Calculated properties

We ran LAK on In2AlNSb2 (space group I-4m2) (-3% biaxial strain in the (001) plane) (remark: doubtful) and found that its N(E) within ~0.2 eV of E_F is 0.278 states/eV per atom and its ΔE vs. the undeformed cell is 13.59 meV/atom.
We ran MACE-MPA-0 (machine-learned potential) on CrInF5 (space group Immm) and found that its lowest zone-centre optic mode frequency (negative when imaginary) is -185.1 cm^-1.
We ran LDA on cuprite-type Ag2O (+0.8% biaxial strain in the (001) plane) (remark: without LO-TO splitting) and found that its ω_max(Γ) is 601 cm^-1. When unstrained Ag2O (Pn-3m) is measured, the highest zone-centre phonon is 540 cm⁻¹ (powder, 300 K, far-infrared absorption).
We ran PBEsol+U on SrV2P4O14 (space group P-1) (+1.5% uniaxial strain along [010]) and found that its magnetization M is 0.19 Bohr magnetons per atom.
When ordered Ga0.5Al0.5N (space group P3m1) (+0.75% biaxial strain in the (11-20) plane) is calculated with PBE, the (11-20) out-of-plane strain is -0.424 %.
We ran LDA (VWN) on BN (space group P-6m2) (remark: doubtful: the k-points may have missed a band edge, or a crossing of bands) and found that its electron effective mass m* is 0.86 m0.
We ran SevenNet-l3i5 (machine-learned potential) on RuCo3NiSi10 (space group Imm2) (remark: doubtful: it relaxed to a cell whose proportions differ from the given one's by over 8%) and found that its E_f is -0.45 eV atom⁻¹.
When TaWMo2P4 (space group P3m1) is calculated with PET-MAD-S 1.6 (machine-learned potential) (remark: doubtful: it relaxed to a cell whose proportions differ from the given one's by over 8%), the E_f is 0.00 eV atom⁻¹.